First-principles data

defect chalcopyrite Al2CdS4 by HSEsol → energy of formation -1.1 eV/atom
YPtSi2 (Immm) by r²SCAN → volume 18 Å³/atom
tetragonal TaAg2NaTe4 (P-42m, tetragonal) by r²SCAN → volume 39 Å³/atom
tetragonal ordered Rb0.2Li0.8F (P4/nmm, tetragonal) by r²SCAN0 → calculated band gap 11.2 eV
monoclinic SnFeSe2 (P2_1/m, monoclinic) by PBE → energy of formation -0.3 eV/atom
cubic Al2Pb3O5Cl2 (I2_13, cubic) by r²SCAN+rVV10 → energy of formation -2.1 eV/atom
Ca2SeCl2 (P-3m1) by G0W0 with the Bethe-Salpeter equation (from r²SCAN) (remark: estimated for the indirect exciton, with the direct one at 5.41 eV) → calculated optical gap by G0W0 and the Bethe-Salpeter equation 4.86 eV
MgNi2(BO3)2 (P2/m) by HSE06 → narrowing of the HSE06 gap on aligning the spins 0.58 eV, HSE06 gap with parallel spins 4.42 eV
rhombohedral MoLa2O6 (R-3, rhombohedral) by r²SCAN → calculated least direct gap 3.04 eV; vs observed: MoLa2O6 (I-42m): band gap 3.65 eV (powder, absorption edge from reflection spectrum)
orthorhombic TiGeSi (Fdd2, orthorhombic) by r²SCAN → shear modulus 106 GPa, Young's modulus 253 GPa
rhombohedral V3LiO6 (R-3, rhombohedral) by r²SCAN → energy of formation -2.6 eV/atom
Ra2HgAs2 (Ibam) by r²SCAN+rVV10 → density 7.64 g/cm³, energy above competing phases 32 meV/atom, cohesive energy 2.97 eV/atom
tetragonal PdMnAs (P4/nmm, tetragonal), transition: Curie by r²SCAN linear response → Curie-Weiss temperature by linear response 727 K, magnon bandwidth by linear response 128 meV
hexagonal NbCsTe3 (P6_3mc, hexagonal) by PBE → density 5.30 g/cm³, cohesive energy 3.61 eV/atom, states at Fermi level 0.28 per eV per atom
orthorhombic PtGd (Cmcm, orthorhombic) by r²SCAN → net moment 3.7 μB/atom; vs observed: PtGd (Pnma): net moment 3.35 μB/atom (at 4.2 K, from the spontaneous magnetisation)
cubic InNi3 (Pm-3m, cubic) by r²SCAN → volume 13 Å³/atom
orthorhombic Mo5Cs3S10Br3 (Pmn2_1, orthorhombic) by r²SCAN+rVV10 → net moment 0.0 μB/atom
hexagonal V3Ta2B4P3 (P-6m2, hexagonal) by r²SCAN → bulk modulus 241 GPa
RbCa2Ta3O10 (P4/mmm) by r²SCAN → calculated band gap 2.7 eV
monoclinic ZrCu2Cl6 (C2/m, monoclinic) by r²SCAN → net moment 0.0 μB/atom
trigonal Ta2CaO6 (P-31m, trigonal) by r²SCAN → density 6.91 g/cm³, energy above competing phases 46 meV/atom, cohesive energy 7.14 eV/atom
triclinic ZrCuF6 (P-1, triclinic) by r²SCAN (remark: the magnetic order is undecided) → largest atomic moment 0.81 μB, magnetisation 0.10 T, lead of parallel spins over the best other order 0.0 meV per magnetic atom
cubic LuN (Fm-3m, cubic) by PBE → density 11.63 g/cm³, energy above competing phases -1335 meV/atom, cohesive energy 6.48 eV/atom, states at Fermi level 0.02 per eV per atom; vs observed: density 11.6 g/cm³ (cubic, 298 K)
monoclinic MgSrK3SbO6 (C2, monoclinic) by r²SCAN → net moment 0.0 μB/atom
K2Mn2VS4 (Ibam) by r²SCAN+rVV10 → net moment 0.0 μB/atom
CrXeF6 (P21/c) by r²SCAN+U+rVV10 → largest atomic moment 1.56 μB, magnetisation 0.00 T, lead of parallel spins over the best other order -2 meV per magnetic atom
tetragonal AuCuI4 (P4_2/mcm, tetragonal) by r²SCAN+rVV10 → energy of formation 0.0 eV/atom
CrVO4-type TiPO4 (Cmcm, orthorhombic) by HSE06 → calculated band gap 3.2 eV
cubic CoSbS (P2_13, cubic) by r²SCAN+rVV10 → energy of formation -0.4 eV/atom
tetragonal BaAg2SiS4 (I-42m, tetragonal) by r²SCAN+rVV10 → density 4.67 g/cm³, energy above competing phases -28 meV/atom, cohesive energy 4.28 eV/atom
tetragonal ordered Cs0.5Rb0.5I (P4/mmm, tetragonal) by r²SCAN+rVV10 → energy of formation -1.8 eV/atom
tetragonal K3BF6 (I4/m, tetragonal) by r²SCAN0 → calculated least direct gap 10.19 eV, density 2.98 g/cm³, energy above competing phases 325 meV/atom